Simulation summary

Within SCAN, an As-for-S substitution (AsS) in Ba2SH2 [P-3m1] (1 out of 6) is found to have a calculated widest DOS gap near the Fermi level E_F of 1.141 eV and a calculated energy separation between the highest filled and lowest empty states of 0.319 eV. An O-for-N substitution (ON) (site 2 of 3) in Al5GaN5P [R3] (1 out of 10) was studied in evGW0@r²SCAN (remark: doubtful), where its calculated widest DOS gap near the Fermi level E_F equals 1.641 eV. Within MS1, BiLuBa2O6 [C2/m] is found to have a calculated widest DOS gap near the Fermi level E_F of 2.090 eV and a calculated energy separation between the highest filled and lowest empty states of 2.090 eV. Within DFT-LDA, a Mg-for-Ag substitution (MgAg) in silver tricyanomethanide [Cm] (1 out of 4) is found to have a calculated widest DOS gap near the Fermi level E_F of 2.018 eV and a calculated energy separation between the highest filled and lowest empty states of 0.000 eV. Within HSE06 hybrid DFT, Cl substituting for Se (site 2 of 2) in Pb6SSe3Te2 [C2/m] (16.7% Cl) is found to have a calculated widest DOS gap near the Fermi level E_F of 0.872 eV and a calculated energy separation between the highest filled and lowest empty states of 0.000 eV. Within PBE0, a neutral Al vacancy in Al2BAs3 [I-4m2] (30-atom cell) (remark: doubtful: a hybrid seldom loses a moment, so this one has probably kept a false state from its start) is found to have a calculated widest DOS gap near the Fermi level E_F of 0.778 eV, a calculated energy separation between the highest filled and lowest empty states of 0.000 eV, a net spin magnetization integrated over the cell of 0.000 μB and a maximum local spin moment of 0.000 μB. Within DFT (PBEsol), a Te-for-P substitution (TeP) in Sn2Mg2PAs3 [C2] (1 out of 4) is found to have a calculated widest DOS gap near the Fermi level E_F of 0.548 eV and a calculated energy separation between the highest filled and lowest empty states of 0.000 eV. Sb substituting for Te (site 2 of 4) in Cd7Se3Te4 [P1] (1 in 8) was studied in HSE06 hybrid DFT, where its calculated widest DOS gap near the Fermi level E_F equals 0.864 eV and its calculated energy separation between the highest filled and lowest empty states equals 0.000 eV. A Hf-for-Fe substitution (HfFe) in alpha-BFO (1 out of 6) was studied in DFT-LDA (remark: doubtful: the moment doesn't fit the electron count, so bands are partly filled on this k-mesh), where its calculated widest DOS gap near the Fermi level E_F equals 0.721 eV and its calculated energy separation between the highest filled and lowest empty states equals 0.000 eV. GaIn5P3As3 [Pmm2] was studied in HSE06 hybrid DFT, where its calculated widest DOS gap near the Fermi level E_F equals 0.868 eV and its calculated energy separation between the highest filled and lowest empty states equals 0.868 eV. Al2Bi2SrO7 [R32] was studied in TASK, where its calculated widest DOS gap near the Fermi level E_F equals 4.969 eV and its calculated energy separation between the highest filled and lowest empty states equals 4.969 eV. An Au-for-Ag substitution (AuAg) (site 1 of 2) in Ag3PSe4 [Pmn21] (with 8.33% gold) was studied in DD-PBE0, where its calculated widest DOS gap near the Fermi level E_F equals 1.137 eV and its calculated energy separation between the highest filled and lowest empty states equals 1.137 eV. Within HSE06 hybrid DFT, Co substituting for W in CaWO4 [C2/c] (1 in 4) is found to have a calculated widest DOS gap near the Fermi level E_F of 2.159 eV, a calculated energy separation between the highest filled and lowest empty states of 2.159 eV, a net spin magnetization integrated over the cell of 3 μB and a maximum local spin moment of 1.864 μB. An Al-for-Ga substitution (AlGa) in Ga2Se2Te [I41md] (with 25% aluminum) was studied in r²SCAN+rVV10, where its calculated widest DOS gap near the Fermi level E_F equals 1.988 eV and its calculated energy separation between the highest filled and lowest empty states equals 1.988 eV. As measured, undoped Zn3V2O8 (Cmce) has a band gap of 2.96 eV (powder, UV-vis absorption edge with integrating sphere). Within mTASK, Re substituting for Zn (site 2 of 2) in Zn3V2O8 [Cmce] (1 in 6) (remark: doubtful) is found to have a calculated widest DOS gap near the Fermi level E_F of 1.273 eV. Within DFT (PBEsol), a Pb-for-Al substitution (PbAl) (site 4 of 5) in ordered In0.375Al0.625N [Cm] (1 out of 10) is found to have a calculated widest DOS gap near the Fermi level E_F of 0.925 eV and a calculated energy separation between the highest filled and lowest empty states of 0.000 eV.